crystal  symmetry  system  functional  calculated energy band gap [eV]  experiment
ZnTeO4  Pnma  -  HSEsol  2.67  -
HfTiO4  P21  (100) surface, 4.9 Å film  HSE06  4.20  HfTiO4 (orthorhombic, Pbcn): optical gap = 3.42 eV (film, annealed, indirect allowed transition, XPS Hf:Ti 0.38:0.62, optical absorption)
orthorhombic ordered Cd0.5Zn0.5Se(010) surface  Pmc21  7.2 Å thick film  PBEsol  1.60  bulk Cd0.5Zn0.5Se (alloy, F-43m): band gap = 2.1 eV (experimental value quoted from Adachi's 2009 compilation)
trigonal AlGaPSb(11-20) surface  P3m1  12.3 Å thick film  HSE06  1.39  -